| Crystal | Space group | System | Functional | Remark | ω$_{max}$(Γ) [1/cm] | experiment |
|---|---|---|---|---|---|---|
| Li2Na2HfTe4 | C222 | - | PET-OMat-S (machine-learned potential) | without LO-TO splitting | 460 | - |
| ScCo$_{2}$Ag | P4/mmm, No. 123 | - | MACE-MPA-0 (machine-learned potential) | without LO-TO splitting | 243 | - |
| SrPd$_{2}$Al$_{3}$ | P6/mmm, No. 191 | - | HSE06 hybrid DFT | without LO-TO splitting | 363 | - |
| Cu2HgSnTe4 | I-42m, No. 121 | applied [110]–[001] shear of +1.5% | GGA-PBEsol | without LO-TO splitting | 184 | - |
| YCu$_{3}$Si$_{2}$ | Cmmm, No. 65 | - | PET-MAD-S 1.6 (machine-learned potential) | without LO-TO splitting | 372 | - |
| CuNiO2 | C2/m | +1% biaxial strain in the (001) plane, other dimensions held | PET-OMat-S (machine-learned potential) | without LO-TO splitting | 524 | - |
| SiC | Imm2 | at 5 GPa | GFN1-xTB (tight binding) | without LO-TO splitting | 855 | SiC (3C (zinc blende), F-43m) at ambient pressure: highest zone-centre phonon = 797.5 cm⁻¹ (292 K, FTIR reflectance) |
| AgSO$_{4}$ | I-4, No. 82 | - | MACE-MPA-0 (machine-learned potential) | doubtful: it relaxed to a cell whose proportions differ from the given one's by over 8%; without LO-TO splitting | 914 | AgSO4 (beta, monoclinic CuSO4-related, P21/c): highest zone-centre phonon = 1184 cm⁻¹ (powder, Raman spectroscopy) |
| PdSe$_{2}$ | P2$_{1}$/c, No. 14 | biaxially strained by +2% in the (001) plane | DFT-LDA | without LO-TO splitting | 238 | unstrained PdSe2 (orthorhombic puckered pentagonal layered, Pbca): highest zone-centre phonon = 271.5 cm⁻¹ (300 K, Raman) |
| Au$_{5}$Ni | P4/mmm, No. 123 | - | HSE06 hybrid DFT | without LO-TO splitting | 211 | - |
| CaLaNi$_{2}$Si$_{4}$ | Amm2, No. 38 | - | SevenNet-l3i5 (machine-learned potential) | without LO-TO splitting | 398 | - |
| LaSbAs | P-6m2, No. 187 | - | SevenNet-l3i5 (machine-learned potential) | without LO-TO splitting | 109 | - |
| Mg$_{2}$SiSe$_{4}$ | Fd-3m, No. 227 | - | r²SCAN+D3(BJ) | without LO-TO splitting | 404 | - |
| B$_{2}$Cl$_{3}$I$_{3}$ | P-6, No. 174 | under an applied pressure of 1.5 GPa | optPBE-vdW | without LO-TO splitting | 883 | - |
| 211 MAX phase V$_{2}$AlC | - | -3% [11-20] uniaxial strain | PET-MAD-S 1.6 (machine-learned potential) | without LO-TO splitting | 727 | - |
| Zr$_{3}$ScAg$_{4}$ | I4mm, No. 107 | - | MACE-MPA-0 (machine-learned potential) | without LO-TO splitting | 214 | - |
| Cu2AlBS4 | I-4 | +0.8% biaxial strain in the (001) plane | r2SCAN meta-GGA | without LO-TO splitting | 599 | - |
| CoPt$_{4}$Ni | P4/mmm, No. 123 | +2.25% [100] uniaxial strain | r2SCAN meta-GGA | without LO-TO splitting | 247 | - |
| Ir$_{3}$Ga$_{2}$Al | P4/mmm, No. 123 | biaxially strained by +0.75% in the (001) plane | GGA-PBEsol | without LO-TO splitting | 365 | - |
| zinc-blende ZnS | F-43m, No. 216 | (110) in-plane biaxial strain of +1.6%, no out-of-plane cell relaxation | Stillinger-Weber (force field) | without LO-TO splitting | 461 | unstrained ZnS (F-43m): highest zone-centre phonon = 278 cm⁻¹ (at 16 K, by Raman scattering) |
| OsRuAs4 | P2/m | - | r2SCAN meta-GGA | without LO-TO splitting | 313 | - |
| Ta$_{8}$Pd | I4/mmm, No. 139 | - | GGA-PBEsol | without LO-TO splitting | 177 | - |
| KNbO3 | P4mm | +2% uniaxial strain along [001], other dimensions held | SevenNet-l3i5 (machine-learned potential) | without LO-TO splitting | 661 | unstrained KNbO3 (orthorhombic perovskite, Amm2): highest zone-centre phonon = 602 cm⁻¹ (ceramic, 300 K, Raman scattering) |
| BaLa | P-6m2, No. 187 | - | BLYP | without LO-TO splitting | 92 | - |
| Re$_{3}$Si$_{4}$ | I4/mmm, No. 139 | under an applied pressure of 4 GPa | r2SCAN meta-GGA | without LO-TO splitting | 447 | - |
| HgZn$_{4}$SeTe$_{4}$ | Cm, No. 8 | biaxially strained by +0.75% in the (001) plane | r2SCAN meta-GGA | without LO-TO splitting | 203 | - |
| ScIn$_{2}$AlN$_{4}$ | Cmmm, No. 65 | - | SevenNet-0 (machine-learned potential) | without LO-TO splitting | 632 | - |
| Sc$_{3}$InN$_{4}$ | I4/mmm, No. 139 | - | r2SCAN meta-GGA | without LO-TO splitting | 532 | - |
| Ag2InAlO2Se2 | P1 | - | HSE06 hybrid DFT | without LO-TO splitting | 776 | - |
| ZrMoS$_{4}$ | Pmmn, No. 59 | - | r²SCAN+D3(BJ) | without LO-TO splitting | 395 | - |
| Ge4S2Se5Te | P3m1 | - | r²SCAN+D3(BJ) | without LO-TO splitting | 361 | - |
| SrInFeF6 | P3m1 | on the lattice of BaInFeF6 | r2SCAN meta-GGA | without LO-TO splitting | 501 | - |